Simulation summary

As measured, CuRh2S4 (Fd-3m) has a volume of 16.76 Å³/atom (diffraction). GGA-PBE predicts that spinel CuRh₂S₄ (Fd3̄m, cubic) has a volume of 17.2 Å³ per atom.
PET-OMAD-S+D3(BJ) (machine-learned potential) predicts that In₆Te₂Se₃S (Cm, monoclinic) has a volume of 28.9 Å³ per atom.